Within DD-RSH-CAM, the neutral indium vacancy in SrIn2N2 [P6_3/mmc, hexagonal] (cell size N_atoms = 40) (remark: doubtful: the moment doesn't fit the electron count, so bands are partly filled on this k-mesh) is found to have a computed widest gap near the Fermi level of 0.261 eV, a computed gap between filled and empty levels of 0.000 eV, a net spin moment of the cell of 1.5 μB and a largest spin moment on one atom of 0.475 μB.
The neutral iodine vacancy (site 1 of 4) in TlAlI4 [P2_1/c, monoclinic] (cell size N_atoms = 24) was studied in DD-r2SCANH, where its computed widest gap near the Fermi level equals 3.077 eV, its computed gap between filled and empty levels equals 3.077 eV, its net spin moment of the cell equals 1 μB and its largest spin moment on one atom equals 0.231 μB.
Within DFT-HSE06, an arsenic-for-zinc substitution in gahnite (ZnAl2O4) (substituted fraction x = 1/4) is found to have a computed widest gap near the Fermi level of 1.843 eV, a computed gap between filled and empty levels of 1.843 eV, a net spin moment of the cell of 1 μB and a largest spin moment on one atom of 0.284 μB.
A sodium-for-strontium substitution in SrGeP2 [I-42d, tetragonal] (substituted fraction x = 1/8) was studied in DFT-PBEsol, where its computed widest gap near the Fermi level equals 0.540 eV and its computed gap between filled and empty levels equals 0.000 eV.
Within DFT-HSE06, neutral boron on the gallium site in GaAl2BAs4 [Pmm2, orthorhombic] (cell size N_atoms = 64) is found to have a computed widest gap near the Fermi level of 1.413 eV and a computed gap between filled and empty levels of 1.413 eV.
When Cu2ZnSiTe4 (I-42m) is measured, the band gap is 1.47 eV (stannite, 300 K, direct). Within DFT-HSE06, stannite Cu2ZnSiTe4 [I-42m] is found to have a computed widest gap near the Fermi level of 1.133 eV and a computed gap between filled and empty levels of 1.133 eV.
Experimentally, SrBi2O6 (P-31m) has an optical gap of 2.0 eV (diffuse reflectance). SrBi2O6 [P-31m] was studied in DD-r2SCANH, where its computed widest gap near the Fermi level equals 3.732 eV and its computed gap between filled and empty levels equals 3.732 eV.
Within DFT-HSE06, a germanium-for-gallium substitution (site 2 of 3) in Ag3Ga2AlSe6 [I-4, tetragonal] (substituted fraction x = 1/4) (remark: doubtful: a missing or small moment may come from starting with too little spin, or none) is found to have a computed widest gap near the Fermi level of 0.924 eV, a computed gap between filled and empty levels of 0.000 eV, a net spin moment of the cell of 0.000 μB and a largest spin moment on one atom of 0.000 μB.
Within HISS, As substituting for Bi in NaMnBi [P4/nmm] (1 in 8) is found to have a computed widest gap near the Fermi level of 1.333 eV, a computed gap between filled and empty levels of 1.333 eV, a net spin moment of the cell of 0.000 μB and a largest spin moment on one atom of 4.518 μB.
In experiments on undoped Cu2ZnSnSe4 (tetragonal (kesterite or stannite), I-4), the band gap is 0.95 eV (300 K, spectroscopic ellipsometry). Within DFT-HSE06, Ge substituting for Sn in kesterite Cu2ZnSnSe4 [I-4] (1 in 4) (remark: doubtful) is found to have a computed widest gap near the Fermi level of 0.853 eV.
Within DFT (LDA), Ta substituting for Zr in ZrSiC2 [P3m1] (1 in 9) is found to have a computed widest gap near the Fermi level of 0.736 eV and a computed gap between filled and empty levels of 0.000 eV.
A neutral Y vacancy in La2YLuO6 [P21/c] (40-atom cell) was studied in DD-RSH-CAM, where its computed widest gap near the Fermi level equals 4.364 eV, its computed gap between filled and empty levels equals 1.523 eV, its net spin moment of the cell equals 3 μB and its largest spin moment on one atom equals 0.512 μB.
Within HSE06+D3(BJ), InTeI [C2/m] is found to have a computed widest gap near the Fermi level of 1.824 eV and a computed gap between filled and empty levels of 1.824 eV.
Within B1WC, an antimony-for-bismuth substitution in RbLi2BiCl6 [R-3, rhombohedral] (substituted fraction x = 1/4) is found to have a computed widest gap near the Fermi level of 4.333 eV and a computed gap between filled and empty levels of 4.333 eV.
In experiments on undoped GaTaO4 (P2/c), the band gap is 4.61 eV (powder, diffuse reflectance). Pd substituting for Ta in wolframite-type GaTaO4 [P2/c] (1 in 4) was studied in r2SCAN+D3(BJ), where its computed widest gap near the Fermi level equals 1.640 eV and its computed gap between filled and empty levels equals 0.068 eV.
Within DD-r2SCANH, Sc4InGa3N8 [P3m1, trigonal] is found to have a computed widest gap near the Fermi level of 2.860 eV and a computed gap between filled and empty levels of 2.860 eV.
A lead-for-tin substitution in kesterite Ag2ZnSnS4 (substituted fraction x = 1/4) was studied in DFT-PBEsol, where its computed widest gap near the Fermi level equals 0.566 eV and its computed gap between filled and empty levels equals 0.110 eV.
Experiment gives undoped V2O5 (Pmmn) a band gap of 2.2 eV (indirect). The neutral oxygen vacancy (site 3 of 3) in V2O5 [Fdd2, orthorhombic] (cell size N_atoms = 28) was studied in DD-PBE0 (remark: doubtful), where its computed widest gap near the Fermi level equals 3.313 eV.
When CaSnO3 (R-3) is measured, the band gap is 4.4 eV (powder, optical absorption). ilmenite-type CaSnO3 was studied in evGW0@r2SCAN, where its computed widest gap near the Fermi level equals 5.377 eV and its computed gap between filled and empty levels equals 5.377 eV.
Within DFT-HSE06, BaCoS2O8 [C2/m, monoclinic] is found to have a computed widest gap near the Fermi level of 4.854 eV, a computed gap between filled and empty levels of 4.854 eV and a largest spin moment on one atom of 2.712 μB.
Within HISS, Be2Zn3SSe4 [I-4m2, tetragonal] is found to have a computed widest gap near the Fermi level of 3.442 eV and a computed gap between filled and empty levels of 3.442 eV.
Measurements on Pb3O4 (P42/mbc) find a band gap of 2.14 eV (red lead). Pb3O4 [P42/mbc] was studied in AM05, where its computed widest gap near the Fermi level equals 1.206 eV and its computed gap between filled and empty levels equals 1.206 eV.
Within DFT-HSE06, a selenium-for-tellurium substitution in AgAlSTe [I2_12_12_1, orthorhombic] (substituted fraction x = 1/8) is found to have a computed widest gap near the Fermi level of 1.951 eV and a computed gap between filled and empty levels of 1.951 eV.
Within DFT-HSE06, ScAgTe2 [P-42_1m, tetragonal] is found to have a computed widest gap near the Fermi level of 1.024 eV and a computed gap between filled and empty levels of 1.024 eV.
Within RS-DDH, the neutral antimony vacancy in FrSbO3 [P-1, triclinic] (cell size N_atoms = 30) is found to have a computed widest gap near the Fermi level of 3.109 eV, a computed gap between filled and empty levels of 3.109 eV, a net spin moment of the cell of 5 μB and a largest spin moment on one atom of 0.843 μB.
Bi substituting for Sb in Ba2LaSbO6 [C2/m] (1 in 4) was studied in DD-r2SCANH, where its computed widest gap near the Fermi level equals 5.027 eV and its computed gap between filled and empty levels equals 5.027 eV.
Within DFT-HSE06, the neutral potassium self-interstitial in RbKAuP [Amm2, orthorhombic] (cell size N_atoms = 32) is found to have a computed widest gap near the Fermi level of 1.466 eV and a computed gap between filled and empty levels of 0.000 eV.
AgIn2SbTe2 [Cm, monoclinic] was studied in DFT-HSE06, where its computed widest gap near the Fermi level equals 0.437 eV and its computed gap between filled and empty levels equals 0.437 eV.
Within RS-DDH, Cs2U2O7 [C2/m, monoclinic] is found to have a computed widest gap near the Fermi level of 4.443 eV and a computed gap between filled and empty levels of 4.443 eV.
When undoped WPbO4 (I41/a) is measured, the optical gap is 4.3 eV (exciton peak from polarized reflectivity). V substituting for W in WPbO4 [P213] (1 in 4) was studied in DFT-HSE06, where its computed widest gap near the Fermi level equals 4.426 eV, its computed gap between filled and empty levels equals 0.000 eV, its net spin moment of the cell equals 1 μB and its largest spin moment on one atom equals 0.424 μB.
Experimentally, undoped ZnSiP2 (I-42d) has a band gap of 2.07 eV (experimental pseudodirect gap quoted from Landolt-Börnstein). A palladium-for-zinc substitution in chalcopyrite-type ZnSiP2 (substituted fraction x = 1/8) was studied in DFT-r2SCAN, where its computed widest gap near the Fermi level equals 1.080 eV and its computed gap between filled and empty levels equals 0.000 eV.
A neutral Zn vacancy (site 3 of 5) in MgZn5S2Se4 [Cm] (24-atom cell) was studied in DFT-r2SCAN (remark: doubtful: the moment doesn't fit the electron count, so bands are partly filled on this k-mesh), where its computed widest gap near the Fermi level equals 2.324 eV and its computed gap between filled and empty levels equals 0.000 eV.